DFT results

We ran r2SCAN on MnRh₄Ge₂ [R-3m] and found that its E_AFM − EFM at the same geometry is -35.8 meV per magnetic atom, its change in E_AFM − EFM per 1% volume expansion is 0.32 meV per magnetic atom, its ratio of magnetic moment magnitudes, parallel to antiparallel spin order is 0.97 and its relative volume difference between parallel and antiparallel spin alignments (parallel minus antiparallel) is 0.03 %.

When Ba₃Bi₂O₈ [R-3m] is calculated with r2SCAN, the density is 6.59 g/cm3, the ΔE vs. competing phases is 99 meV atom⁻¹ and the cohesive energy per atom is 4.49 eV per atom.

We ran r2SCAN+rVV10 on half-Heusler ScPtSb and found that its atomic volume is 21 Å³ per atom.

We ran G0W0 from r2SCAN (with r2SCAN's spin-orbit coupling added) on SrBi₂O₆ [P-31m] and found that its computed Eg^dir (G0W0+SOC) is 3.33 eV and its computed G₀W₀+SOC gap difference Eg(direct) − Eg(fundamental) is 0.21 eV.

We ran the RPA on formation and cohesion (on r2SCAN's orbitals) on Ca2SiB2O7 [P-421m] and found that its RPA cohesive energy is 6.12 eV per atom and its formation energy E_f at the RPA level is -3.12 eV per atom.

When Ti2AsTe2 [R-3m] is calculated with r2SCAN, the magnetization M is 0.0 μB/atom.

When the (114) ZrInSn surface [I4₁/amd] is calculated with r2SCAN, the E_vac − EF is 4.1 eV.

When Ba4Zr3O10 [I4/mmm] is calculated with the RPA on the bulk modulus (on r2SCAN's orbitals), the bulk modulus in the random-phase approximation is 143.5 GPa.

When orthoferrite SmFeO3 [Pnma] is calculated with r2SCAN, the shear modulus is 85 GPa and the elastic modulus is 221 GPa.

We ran HSE06 on Cd₃BeTe₄ [I-42m] and found that its computed Eg (direct) is 2.07 eV and its bandgap calculated with spin–orbit coupling (SOC) is 1.77 eV.

We ran r2SCAN+rVV10 on Ca₂Sb [I4/mmm] and found that its atomic volume is 31 Å³ per atom. Experimentally, Ca2Sb (I4mm) has a volume of 30.04 Å³/atom (diffraction).

When the (0001) Ba₃Ga₂Al₃ surface [P6₃/mmc] is calculated with r2SCAN, the E_vac − EF is 2.3 eV.

We ran AFQMC on the volume (with the RPA's size correction) on RbSbO2 [C2/c] and found that its AFQMC equilibrium volume is 20.44 Å³ per atom and its relative AFQMC correction to the equilibrium volume is -3.1 %.

We ran r2SCAN on Ti₄Tc₃Pt [Pmmm] and found that its density is 9.47 g/cm3, its ΔE vs. competing phases is -4 meV atom⁻¹, its cohesive energy per atom is 6.15 eV per atom and its N(EF) is 0.45 per eV per atom.

We ran r2SCAN on La₃SiN [Pnma] and found that its magnetization M is 0.1 μB/atom.

When NiO(OH) (nickel oxide hydroxide) [Cm] is calculated with r2SCAN+U, the heat of formation is -1.0 eV per atom. In the lab, NiO(OH) (phase not stated) shows a formation enthalpy of -391.2 kJ/mol (298 K).

We ran r2SCAN on NaSi (sodium silicide) [C2/c] and found that its atomic volume is 24 Å³ per atom. In the lab, NaSi (C2/c) shows a volume of 24.23 Å³/atom (293 K, diffraction).

When TbMnSi [P4/nmm] is calculated with r2SCAN (remark: 4f moments left out), the magnetization M is 0.0 μB/atom.

When Ti5TaN6 [C2/m] is calculated with r2SCAN, the computed electronic band gap is 0.0 eV.

When LaMoO₃ [Pnma] is calculated with r2SCAN+U, the atomic volume is 13 Å³ per atom.

When the (20-1) surface of Cu2Te3 [C2/m] is calculated with r2SCAN+rVV10, the E_vac − EF is 4.8 eV.

When Ti6MoCo5 [P4/mmm] is calculated with r2SCAN (remark: the magnetic order is undecided), the maximum on-site magnetic moment is 1.44 Bohr magnetons, the magnetisation μ0M is 0.27 T, the abs((N_↑ − N_↓)/(N_↑ + N_↓)) at EF is 39 % and the ferromagnetic stabilization energy relative to the lowest competing magnetic order is 1 meV per magnetic atom.

When the (11-20) surface of Mg2SeS [R3m] is calculated with r2SCAN, the E_surf is 0.6 J/m^2.

We ran r2SCAN on Ca₃MgFe₂(CO₃)₆ [P-3] and found that its maximum on-site magnetic moment is 3.43 Bohr magnetons and its magnetisation μ0M is 0.00 T.

When beta-gallium(III) selenide [Cc] is calculated with derived from G0W0 from HSE06, the band gap increase from HSE06 to G0W0 is 0.54 eV.

We ran r2SCAN on LaPt₂Si₂ [I4/mmm] and found that its shear modulus is 42 GPa and its elastic modulus is 114 GPa.

We ran r2SCAN on the (041) Mn₂Pd₅Zn surface [Pbam] and found that its E_surf is 1.6 J/m^2.

We ran HSE06 on cubic double perovskite lead magnesium tungstate and found that its computed Eg (direct) is 3.83 eV and its bandgap calculated with spin–orbit coupling (SOC) is 3.42 eV.

When the (12-31) Ti₃Se₄ surface [P6₃/m] is calculated with r2SCAN, the E_vac − EF is 4.6 eV.

When K4Mg3H10 [I4/mmm] is calculated with r2SCAN+rVV10, the magnetization M is 0.0 μB/atom.

We ran r2SCAN on the (011) β-TiCu₃ surface and found that its E_vac − EF is 4.7 eV.

When YAgHg₂F₈ [I-4m2] is calculated with r2SCAN, the atomic volume is 14 Å³ per atom.